Calculated properties

Within PBEsol, Ti2Zn3Rh3 [R-3m] (2 + 2 superlattice) is found to have a V/N of 14.0 Å^3/atom.
Within PET-OMat-S (machine-learned potential), TaMoN [P4/nmm] is found to have a V/N of 12.5 Å^3/atom. Experiment gives TaMoN (P4/nmm) a volume of 12.34 Å³/atom (diffraction).
ScTiGe [P4/nmm] was studied in PBEsol, where its V/N equals 18.0 Å^3/atom.
Within PBEsol, NbS [P6̄m2] is found to have a V/N of 15.1 Å^3/atom. Measurements on NbS (P-6m2) find a volume of 15.55 Å³/atom (diffraction).
Within HSE06, B2 IrAl [Pm-3m] is found to have a V/N of 13.3 Å^3/atom.
Within MACE-MPA-0 (machine-learned potential), Co₃Cu [Imm2] is found to have a V/N of 11.1 Å^3/atom.
Within PBEsol, Ir₂SnGe [P6̄m2] (superlattice with a 3 + 3 repeat) is found to have a V/N of 17.7 Å^3/atom.
Within PBEsol, Cs₂PtH₂ [I4/mmm] is found to have a V/N of 24.9 Å^3/atom.
Within PBEsol, LaTaO₄ [Cmc2₁] is found to have a V/N of 13.5 Å^3/atom. Experimentally, LaTaO4 (Cmc21) has a volume of 13.61 Å³/atom (diffraction).
LiSePS [Pm] was studied in PET-MAD-S 1.6 (machine-learned potential), where its V/N equals 19.6 Å^3/atom.
Within PBEsol, FeWP2 [P63/mmc] is found to have a V/N of 12.9 Å^3/atom.
Within SCAN+rVV10, Ir₂GaSn [P6̄m2] is found to have a V/N of 17.4 Å^3/atom.
Within r2SCAN, TiRh₄ZnCdAl [P4/mmm] (superlattice with a 1 + 1 repeat) is found to have a V/N of 14.4 Å^3/atom.
Al2SeSBr2 [Pm] was studied in PET-OMAD-S+D3(BJ) (machine-learned potential), where its V/N equals 24.5 Å^3/atom.
Within optPBE-vdW, Co₂LiGe [Fm3̄m] is found to have a V/N of 11.1 Å^3/atom. Measurements on it find a volume of 11.41 Å³/atom (diffraction).
Within PET-OMat-S (machine-learned potential), TaVPd [P4mm] (1 + 1 superlattice) is found to have a V/N of 15.7 Å^3/atom.